Calculated properties

1. AlIn3SbP3 in R3m, No. 160: MACE-MPA-0 (machine-learned potential) elastic constant C44 23.50 GPa
2. Al3AsSb2 in Imm2, No. 44: PET-MAD-S 1.6 (machine-learned potential) shear modulus (Hill average) 31.56 GPa, Young's modulus (Hill average) 79.58 GPa
3. cubic PbTiO3, initialized in Pm-3m symmetry: DFT (r2SCAN) volume 12.2 Å³/atom [lab value: PbTiO3 (P4mm): volume 12.66 Å³/atom (90 K, diffraction)]
4. fluorite CdF2, uniaxial strain ε = -1.5% along [110]: PET-OMat-S (machine-learned potential) volume 13.8 Å³/atom [lab value: unstrained CdF2 (Fm-3m): volume 13.03 Å³/atom (diffraction)]
5. VSeTe, 2D form, in the unit cell of MoSeTe: DFT-PBE (remark: doubtful) ionization potential 5.36 eV
6. Ba3Zr2O7 in I4/mmm: DFT (r2SCAN) shear modulus (Hill average) 70.50 GPa, Young's modulus (Hill average) 179.2 GPa, elastic constant C11 259.9 GPa, elastic constant C12 67.47 GPa, elastic constant C13 73.66 GPa
7. BaSrHfZrO6 in F-43m, No. 216: DFT-PBEsol volume 14.2 Å³/atom
8. α-PbO2-type GeO2: DFT-PBE theoretical band gap 1.43 eV [lab value: GeO2 (rutile, P42/mnm): band gap 4.68 eV]
9. La5Pb3 in P63/mcm, No. 193: DFT (LDA) density of states within about 0.4 eV of the Fermi level 1.025 states/eV per atom
10. α-SnO in P4/nmm, -0.8% biaxial strain in the (001) plane: PBE+D3(BJ) volume 17.3 Å³/atom [lab value: unstrained SnO (P4/nmm): volume 17.46 Å³/atom (diffraction)]
11. In2Al4As4BiP in P3m1, at 3 GPa: DFT-PBEsol theoretical band gap 0.00 eV
12. MgCr2O4 in I41/amd, No. 141, (001) biaxial strain, ε = +1%: DFT (r2SCAN) theoretical band gap 2.42 eV [lab value: MgCr2O4 (Fd-3m): band gap 2.98 eV (nanostructure)]